First-principles data

With HSE06, we obtain for a W-on-Nb substitution in orthorhombic perovskite potassium niobium oxide (25% W doping, -1% biaxial strain in the (100) plane) (remark: doubtful) a net spin magnetisation per cell of 0.494 μ_B and a largest on-site spin moment of 0.168 μ_B.

Calculations on a neutral B monovacancy (site 1 of 3) in ω-tungsten diboride (supercell of 48 atoms) with PBEsol yield a mean outward relaxation of the nearest neighbours around the defect of 0.004 angstrom and a displacement d_max of the most displaced host atom of 0.065 angstrom.

With PBE, we obtain for a Cd-on-In substitution (next to 3 As and 1 P) in rhombohedral In2PAs [R3m, No. 160] (+3% equibiaxial strain in (0001) ∥ cubic {111}, replacing 1 in every 14) a lattice constant a of 4.412 angstrom, a lattice parameter c of 20.75 angstrom, an average nearest-neighbor distance at the 4-coordinate dopant site of 2.666 angstrom and a per-atom volume change ΔV/V0 of 0.185 %.

Calculations on orthorhombic Ag2GeS3 [Cmc21, No. 36] with PET-MAD-S 1.6 (machine-learned potential) yield a mean atomic volume of 22.4 Å^3/atom. Experiment gives Ag2GeS3 (Cmc21) a volume of 22.06 Å³/atom (diffraction).

Calculations on monoclinic Cu2SeS3 [Pm, No. 6] with PBE yield a mean atomic volume of 17.6 Å^3/atom.

Calculations on a neutral Se antisite on the Pb site in tetragonal SnPbSe2 [P4/mmm, No. 123] (32-site supercell, all Δμ = 0 relative to the elemental phases) with MACE-MPA-0 (machine-learned potential) yield a formation enthalpy of 2.39 eV.

With PBE, we obtain for a Nb-on-Hf substitution (15-fold site) in hexagonal Hf5Si3 [P63/mcm, No. 193] (doped with 5% niobium) a lattice constant a of 7.880 angstrom, a lattice parameter c of 5.494 angstrom, an average nearest-neighbor distance at the 15-coordinate dopant site of 3.162 angstrom and a per-atom volume change ΔV/V0 of -0.555 %.

With PBEsol, we obtain for a Mg-on-Al substitution (site 3 of 3) in monoclinic GaAl3N4 [Pm, No. 6] (1 of 12 replaced) a substitution energy of 3.29 eV.

Calculations on orthorhombic Cs2AgAuI3Cl3 [Fmm2, No. 42] with MACE-MPA-0+D3(BJ) (machine-learned potential) yield a frequency of the highest optical mode at Γ in the computed cell of 297.7 cm-1.

Calculations on Ge3Si13 [Pm] with PBE yield a lattice constant a of 6.765 angstrom, a length of lattice vector b of 3.909 angstrom, a lattice parameter c of 12.95 angstrom and a conventional unit cell angle β of 100.0 deg.

With r2SCAN, we obtain for tetragonal BaMgSi [P4/nmm, No. 129] a lattice constant a of 4.644 angstrom, a lattice parameter c of 7.856 angstrom, a calculated density of 3.718 g cm⁻³, a mean NN distance of 3.027 angstrom and a closest atom–atom distance of 2.813 angstrom. Experiment gives it a = 4.61, c = 7.87 Å (anti-PbFCl type) and a density of 3.81 g/cm³ (anti-PbFCl type, directly measured density).

With PBEsol, we obtain for the (110) facet of B2 nickel monoaluminide [Pm-3m, No. 221] (t_film = 8.1 Å) a specific surface energy of 1.82 J m⁻².

With r2SCAN, we obtain for monoclinic SnPbSi4C3Ge3 [Cm, No. 8] (remark: doubtful: it includes the strain energy of another functional's geometry) a formation energy from the elements of 0.57 eV atom⁻¹.

Calculations on the (0001) facet of hexagonal Co3Si [P63/mmc, No. 194] (t_film = 7.9 Å) with PBEsol yield an average DOS within approximately ±0.2 eV of the Fermi level of 1.337 states/eV per atom, a spin polarisation of the electronic states near the Fermi level of -71.56 % and a largest on-site spin moment of 1.383 μ_B.

With HSE06@PBE, we obtain for the (110) facet of CsCl-type caesium bromide (t_film = 12.0 Å) a VBM depth below vacuum of 6.05 eV. Measurements on CsBr (Pm-3m) find an ionisation energy of 7.29 eV (photoelectric threshold).

With PBEsol, we obtain for a Hf-on-Zr substitution in rutile-type zirconium oxide (1 of 8 replaced) a theoretical maximum gap around the Fermi energy of 3.631 eV and a theoretical ε(lowest unoccupied) − ε(highest occupied) of 3.631 eV. Experiment gives undoped ZrO2 (P21/c) a band gap of 5.5 eV.

Calculations on Si substituting for Ga (site 1 of 2) in Ga2InP3 [P3m1] (1 in 8) with r2SCAN yield a lattice constant a of 3.974 angstrom, a lattice parameter c of 9.646 angstrom, an average nearest-neighbor distance at the 4-coordinate dopant site of 2.312 angstrom and a per-atom volume change ΔV/V0 of 0.021 %.

With PBE, we obtain for a neutral Ga monovacancy in gallium(III) antimonide (Ga-rich environment, 32 atoms per supercell) (remark: doubtful) a formation enthalpy of 1.62 eV.

Calculations on the (100) facet of tetragonal Sr2ZrTiO6 [I4/m, No. 87] (t_film = 8.5 Å) with PBE yield a VBM depth below vacuum of 5.95 eV.

Calculations on a Ge-on-Sn substitution in rhombohedral Mg3ZnSn2O8 [R-3m, No. 166] (1 of 4 replaced) with PBEsol yield a lattice constant a of 6.043 angstrom, a lattice parameter c of 14.69 angstrom, an average nearest-neighbor distance at the 4-coordinate dopant site of 1.807 angstrom and a per-atom volume change ΔV/V0 of -2.555 %.

Calculations on Mo3MnAl2 [P4mm] with MACE-MPA-0 (machine-learned potential) yield a G_VRH of 72.89 GPa, a Young's modulus E in the Hill approximation of 192.7 GPa, an elastic stiffness c11 of 280.9 GPa, an elastic stiffness c12 of 145.2 GPa, an elastic stiffness c13 of 136.5 GPa and an elastic stiffness c33 of 231.6 GPa.

Calculations on the (110) facet of tetragonal Ta2NbRu3 [P4/mmm, No. 123] (t_film = 8.6 Å) with PBEsol yield a mean NN distance of 2.615 angstrom, an extent of the slab's atomic coordinates along the surface normal of 6.746 angstrom and a closest atom–atom distance of 2.529 angstrom.

Calculations on an isolated sheet of hexagonal hafnium disulphide [P63/mmc, No. 194] (2-layer) with PBEsol yield a theoretical energy gap of 0.58 eV. Measurements on bulk HfS2 (P-3m1) find a band gap of 1.96 eV (indirect).

With PBE, we obtain for CrTaO4 [Cmmm] a lattice constant a of 6.519 angstrom, a length of lattice vector b of 6.640 angstrom and a lattice parameter c of 3.075 angstrom.